Simulation summary

Formula, Space group, System, Functional, Remark, Result, measured
Ga4TiO8, C2/m, -, Boltzmann equation in the hybrid HSE06, -, "share of the lattice thermal conductivity that is tunnelling between modes at 300 K by the Boltzmann equation in HSE06 5.26 %; ratio of the best direction's lattice thermal conductivity to the worst's at 300 K by the Boltzmann equation in HSE06 3.34; lattice thermal conductivity in its worst direction at 300 K by the Boltzmann equation in HSE06 5.03 W/(m K); mean width of the phonons, as a share of their frequency, at 300 K by the Boltzmann equation in HSE06 2.59 %; mean lattice thermal conductivity in HSE06 at 300 K 9.9 W/(m K)", -
Cu2Si3Sr3, "Cmcm, no. 63", -, r2SCAN, -, shear modulus 33 GPa; Young's modulus 82 GPa, -
α-GeSe, Pnma, -, Boltzmann equation in r2SCAN+D4, -, "share of the lattice thermal conductivity that is tunnelling between modes at 300 K by the Boltzmann equation in r2SCAN 1.99 %; mean lattice thermal conductivity at 300 K by the Boltzmann equation in r2SCAN 4.88 W/(m K); mean width of the phonons, as a share of their frequency, in r2SCAN with dispersion forces at 300 K 0.9 %; lattice thermal conductivity in r2SCAN with dispersion forces at 300 K in the worst direction 1.46 W/(m K); ratio of the best direction's lattice thermal conductivity to the worst's at 300 K by the Boltzmann equation in r2SCAN 6.44", thermal conductivity = 2.5 W/(m K) (300 K)
1T-titanium disulfide, "P-3m1, no. 164", -, "r2SCAN, with independent particles", -, film's extinction coefficient k at 248 nm 2.37; film's refractive index n at 248 nm 2.26, -
Ho2Mg, "I4/mmm, no. 139", (102) face, r2SCAN+rVV10, -, surface energy 1.15 J/m², -
Al3BN4, "Cm, no. 8", -, r2SCAN, -, density 3.30 g/cm³; energy above competing phases 259 meV/atom; cohesive energy 5.82 eV/atom, -
Sc5Sn3, "P63/mcm, no. 193", -, r2SCAN, the magnetic order is undecided, net magnetic moment 0.03 μB per atom, -
CaLaMgSbO6, P21, -, r2SCANh, -, formation energy -2.88 eV per atom, -